1. ZnTe [P6422], -1.2% biaxial strain in the (11-20) plane: BEEF-vdW volume 27.0 Å3/atom [experiment: unstrained ZnTe (F-43m): volume 28.08 Å³/atom (diffraction)]
2. Fe₄LaCa₃C₄ [No. 107]: hybrid DFT (HSE06) volume 16.4 Å3/atom
3. CsCuTe [P21/m]: hybrid DFT (HSE06) computed electronic band gap 2.55 eV
4. Nb2Pb [I4/mmm]: hybrid DFT (HSE06) lowest q = 0 optical phonon frequency ν_opt (minus sign if imaginary) 139.4 1/cm
5. Ba₄P₂O [No. 64], -1% biaxial strain in the (001) plane: optB88-vdW volume 31.7 Å3/atom
6. AgCuZnSiSe4 [I-4], -0.5% biaxial strain in the (100) plane: TASK computed direct gap E_g,dir 1.388 eV
7. Sn₂SiGe₃ [No. 156]: PET-MAD-S 1.6 (machine-learned potential) (remark: without LO-TO splitting) maximum zone-center phonon frequency (no LO-TO splitting) 346 1/cm
8. InIr₃V₂ [No. 123]: HISS (remark: doubtful: the cells may be in different spin or electronic states, so their differences needn't come from the stated change) near-Fermi-level density of states (DOS, window half-width ≈ 0.4 eV) 0.505 states/eV per atom
9. V₂TaSi₆ [No. 21]: PET-OMat-S (machine-learned potential) formation enthalpy -0.46 eV atom⁻¹
10. ZnHg₃Se₃Te [No. 6]: hybrid DFT (HSE06) volume 29.3 Å3/atom
11. CsH₂N [No. 8]: DFT (PBEsol) volume 18.1 Å3/atom
12. SrCuNiZn2 [Cmcm]: r²SCAN+rVV10 volume 17.7 Å3/atom